Computed values

A two-dimensional (2D) nanosheet of ZrPtS2Se2 was studied in HSEsol, where its calculated largest energy gap near the Fermi level equals 1.512 eV and its calculated E_LUMO − E_HOMO equals 1.512 eV.

The (11-20) facet of hexagonal europium digermanide [P6/mmm] (8.8-Å-thick slab) was studied in PBE, where its surface energy σ equals 0.52 J/m^2.

B20 manganese monosilicide [P213] was studied in PBEsol, where its average DOS within approximately ±0.4 eV of the Fermi level equals 0.763 states/eV per atom, its degree of spin polarisation around EF equals -20.66 % and its maximum local spin moment equals 0.908 μ_B. In the lab, it shows an ordered moment of 0.4 μB (cubic B20, for Mn, helimagnetic ordered state).

Within HSE06@PBE, the (010) facet of monoclinic ordered Ba0.5Sr0.5FI [P21/m] (9.1-Å-thick slab) is found to have a calculated VBM–CBM gap of 5.17 eV.

orthorhombic ordered Sn0.375Ge0.625 [Amm2] was studied in PBEsol, where its average DOS within approximately ±0.4 eV of the Fermi level equals 0.132 states/eV per atom.

Within PBE, a two-dimensional (2D) nanosheet of LaOBiSe2 is found to have an electron effective mass of 0.14 m0.

trigonal hafnia [P-3m1] was studied in PBEsol, where its calculated VBM–CBM gap equals 4.45 eV. In the lab, HfO2 (monoclinic, P21/c) shows a band gap of 5.7 eV.

A (10-10)-oriented film of zirconium nitride (~8 Å thick) was studied in PBEsol, where its average DOS within approximately ±0.2 eV of the Fermi level equals 0.383 states/eV per atom.

A two-dimensional (2D) nanosheet of monoclinic ordered Cd0.5Mg0.5Cl2 [C2/m] (number of layers: 5) was studied in PBE+D3(BJ), where its nearest-neighbor distance averaged over all atoms equals 2.542 angstrom, its thickness between the outermost atoms equals 26.33 angstrom and its average spacing between adjacent layers equals 5.865 angstrom.

A neutral nitrogen interstitial in trigonal YSc2In3N6 [P3m1] (periodic cell with 36 atoms) was studied in PBEsol, where its largest atomic shift in the host crystal equals 0.601 angstrom.

Within LDA, monoclinic AgIn [Pm] is found to have an average DOS within approximately ±0.4 eV of the Fermi level of 0.322 states/eV per atom.

Within PBE, trigonal Sr2CaHg3 [P-3m1] (remark: doubtful: it includes the strain energy of another functional's geometry) is found to have an E_f of -0.51 eV atom⁻¹.

Sn2Ge2S3Te [Pm] was studied in rev-vdW-DF2, where its calculated minimum direct energy gap equals 0.504 eV.

Within SevenNet-0 (machine-learned potential), cubic MoSi [P213] is found to have an E_f of -0.56 eV atom⁻¹.

The (11-20) facet of rhombohedral ordered Mg0.5Hg0.25Zn0.25Te [R3m] (11.4-Å-thick slab) was studied in PBE, where its ionization potential equals 5.33 eV.

Within LDA, H substituting for N in Ta2CN [Pmma] (1 in 8) is found to have a substitution energy of 3.71 eV.

Within LDA, a magnesium substitutional on aluminum in rhombohedral Bi2FeAlO6 [R3] (on 1 of 4 sublattice sites) is found to have a net magnetic moment of the simulation cell (spin only) of 19 μ_B and a maximum local spin moment of 3.898 μ_B.

Within MACE-MPA-0 (machine-learned potential), monoclinic Fe8CoNi7 [P2/m] is found to have an E_f of -0.04 eV atom⁻¹.

Within MACE-MPA-0 (machine-learned potential), wurtzite InP [P63mc] is found to have a cell volume per atom of 26.7 A^3/atom. As measured, InP (F-43m) has a volume of 25.03 Å³/atom (diffraction).

The (100) surface of PNbS4 [I-4] (8.4 Å film) was studied in r²SCAN (remark: doubtful: the cells may differ in a second way, such as a distortion that only some of them made, so their differences needn't come from the stated change), where its surface energy σ equals 0.25 J/m^2.

A (001) film of Ba2SnO4 (about 13 Å thick, with Pb for the outermost Ba) was studied in HSE06@PBE, where its electron affinity (EA) equals 2.53 eV.

A neutral nitrogen-site vacancy (next to 2 Sc and 4 Ti) in orthorhombic ScTiN2 [Pmmn] (periodic cell with 32 atoms) was studied in PBE, where its average DOS within approximately ±0.4 eV of the Fermi level equals 0.326 states/eV per atom.

Within PBEsol, a neutral magnesium-site vacancy (site 2 of 5) in orthorhombic Mg5ZnO6 [Amm2] (periodic cell with 48 atoms) is found to have a mean outward NN displacement Δr around the defect of 0.165 angstrom and a largest atomic shift in the host crystal of 0.228 angstrom.

Within PBE, the (11-20) facet of wurtzite aluminum nitride (9.4-Å-thick slab) is found to have a nearest-neighbor distance averaged over all atoms of 1.854 angstrom, a film thickness measured between the outermost atomic centers of 7.809 angstrom and a shortest interatomic contact of 1.797 angstrom.

The (110) facet of germanium disulfide-II (7.9-Å-thick slab) was studied in HSE06@PBE, where its calculated VBM–CBM gap equals 3.03 eV. In experiments on bulk GeS2 (amorphous), the optical gap is 3.07 eV.

trigonal ordered WS0.5Se1.5 [P-3m1] was studied in r²SCAN, where its calculated largest energy gap near the Fermi level equals 0.872 eV and its calculated E_LUMO − E_HOMO equals 0.872 eV.

Within MACE-MPA-0 (machine-learned potential), a nitrogen substitutional on germanium in cubic Si4GeC3 [P-43m] (on 1 of 4 sublattice sites) is found to have a substitution energy of -3.00 eV.

Within PBEsol, tetragonal RuNiAl2 [P4/mmm] (-3% biaxial strain in the (001) plane) is found to have an a-axis lattice constant of 2.882 angstrom and a c-axis lattice parameter of 5.823 angstrom.

orthorhombic ordered In0.5Al0.5P0.25Sb0.75 [Pmm2] was studied in PBEsol, where its a-axis lattice constant equals 4.380 angstrom, its cell length b equals 8.710 angstrom and its c-axis lattice parameter equals 6.141 angstrom.

orthorhombic LiH2OCl [Cmcm] was studied in PBE, where its a-axis lattice constant equals 7.708 angstrom, its cell length b equals 7.811 angstrom, its c-axis lattice parameter equals 7.651 angstrom, its density equals 1.742 g/cm^3, its nearest-neighbor distance averaged over all atoms equals 1.443 angstrom and its mean Li–neighbor distance (2 nearest neighbors) equals 2.043 angstrom. As measured, it has a = 7.626, b = 7.711, c = 7.659 Å (173 K, diffraction, on the paper's own axes). As measured, LiH2OCl (tetragonal, P42/nmc) has a density of 1.78 g/cm³.

The (11-20) facet of trigonal HfWC [P3m1] (4.6-Å-thick slab) was studied in PBEsol, where its average DOS within approximately ±0.2 eV of the Fermi level equals 0.586 states/eV per atom.

Within r²SCAN, monoclinic Sn3SeTe2 [C2/m] is found to have a calculated VBM–CBM gap of 0.00 eV.